Calculated properties

According to r2SCAN+SOC, Ti₂GaC MAX phase(112̄0) (6.1 Å thick) (remark: doubtful: it includes the strain energy of another functional's geometry) has a surface energy σ of 2.45 J m-2.
At the TASK level, Ti substituting for Pd in PdSe2 (space group Pa-3) (1 in 8) shows a density of states within about 0.4 eV of the Fermi energy of 0.590 states/eV per atom.
According to r2SCAN meta-GGA, Pd substituting for Co in MgCo2P2 (space group I4/mmm) (1 in 10) has a substitutional energy of 0.70 eV.
According to r2SCAN meta-GGA, Ru₂B₃ (space group P6₃/mmc, hexagonal) has a cell length a of 2.909 Å and a unit-cell parameter c of 12.78 Å. Experiment gives it a = 2.905, c = 12.812 Å (diffraction).
At the DFT-LDA level, MgPtAs(110) (space group F4̄3m, cubic) (8.6 Å thick) shows a density of states within about 0.2 eV of the Fermi energy of 0.379 states/eV per atom.
At the r2SCAN meta-GGA level, the Bi_Sn defect in SrMgAlSn₂ (space group I4̄m2, tetragonal) (substitution level 1/10) shows a density of states within about 0.4 eV of the Fermi energy of 0.315 states/eV per atom.
At the GGA-PBEsol level, S substituting for C in hexagonal WC (space group P-6m2) (1 in 18) shows a substitutional energy of 0.58 eV.
According to r2SCAN meta-GGA, the (110) surface of Mn2GaGe (space group I4mm) (5.7 Å film) has a net magnetization of 1.92 μ_B/atom.
At the HSE06 hybrid DFT level, CaPtSi(001) (space group P2₁3, cubic) (6.3 Å thick) shows a density of states within about 0.2 eV of the Fermi energy of 0.402 states/eV per atom.
According to HISS, Fe2Co3Ni3 (space group P-1) has a density of states within about 0.4 eV of the Fermi energy of 0.238 states/eV per atom, a near-E_F spin polarization of -16.29 % and a highest spin moment of any atom of 3.180 μ_B.
At the HSE06 hybrid DFT level, the Rb_Cs defect in Cs₂PtF₄Cl₂ (space group I4/mmm, tetragonal) (substitution level 1/8) (remark: doubtful: it includes the strain energy of another functional's geometry) shows a substitutional energy of 0.15 eV.
At the r2SCAN meta-GGA level, the Pb_Ru defect (site 1 of 2) in Ru₂Si (space group Pnma, orthorhombic) (with 6.25% lead) shows a cell length a of 5.327 Å, a b-axis lattice constant of 4.075 Å, a unit-cell parameter c of 7.428 Å, an average bond length at the dopant site (13 nearest neighbors) of 2.826 Å and an atomic volume change ΔΩ/Ω_0 of 3.276 %.